Simulation summary

HSE06+D3 run on half-Heusler BiPdEr finished: C33 = 165 GPa, C44 = 53.8 GPa, C66 = 53.8 GPa
r2SCAN run on zinc-blende gallium phosphide in F-43m, #216 finished: vL = 6.32 km s⁻¹, transverse speed of sound = 3.75 km s⁻¹, Debye temp. = 450 K; vs observed: longitudinal speed of sound = 6.3 km/s, transverse speed of sound = 3.75 km/s, Debye temperature = 445 K (zincblende)
BLYP run on perovskite lanthanum rhodate finished: formation enthalpy = -2.2 eV atom⁻¹
HSE06 run on corundum-type Ta2Mg4O9 finished: volume = 11 Å3/atom; vs observed: volume = 10.82 Å³/atom (diffraction)
PBE+D3 run on AgPdI3O9 in P-1, #2 finished: a-axis length = 6.953 Å, unit-cell parameter b = 8.302 Å, c-axis lattice parameter = 8.793 Å, unit-cell parameter α = 63.23 degrees, lattice parameter β = 74.21 degrees, γ = 81.67 degrees
revPBE+D3 run on Li(H2SeO3)(HSeO3) in Pc finished: formation enthalpy = -1.0 eV atom⁻¹; vs observed: formation enthalpy = -1371.7 kJ/mol (single crystal, 298.15 K, solution calorimetry)
revPBE+D3 run on neodymium aluminate (NdAlO3) in R-3c, #167 finished: optical dielectric constant = 4.55
BEEF-vdW run on hcp hafnium finished: vL = 3.79 km s⁻¹, transverse speed of sound = 2.10 km s⁻¹, Debye temp. = 246 K; vs observed: longitudinal speed of sound = 3.86 km/s (ultrasonic), transverse speed of sound = 2000 m/s (hcp), Debye temperature = 256 K (hcp)